Simulation summary

InGa3N4 [P-4m2], +2.4% biaxial strain in the (001) plane, other dimensions held by GGA-PBE → calculated energy band gap 0.76 eV [lab value: InGa3N4 (alloy, P63mc): band gap = 2.55 eV (film, 105 nm, 295 K, optical transmission)]
BaPbRu2O6 [P4/mmm] by SevenNet-l3i5 (machine-learned potential) → volume 13.0 Å³ per atom